## intermetallic Pd₂AgSn (Fm3̄m), (110)-oriented surface, slab thickness = 6.8 Å
HSE06 results
calculated electronic band gap: 0.00 eV

## scheelite-type CrO₄Sr, (001)-oriented surface, slab thickness = 12.3 Å
HSE06 results
calculated electronic band gap: 3.98 eV
experiment: CrO4Sr (P21/c): optical gap 2.45 eV (taken as an indirect gap, at an unstated temperature, by optical absorption, on a single crystal)

## CdZn4SeTe4 (Imm2), (100) surface, 6.4 Å film
r2SCAN+D3(BJ) results
calculated electronic band gap: 2.01 eV

## Li₃CeSb₂ (lithium cerium antimonide) (P3̄m1), (101̄0)-oriented surface, slab thickness = 3.9 Å
PBEsol+SOC results
calculated electronic band gap: 0.00 eV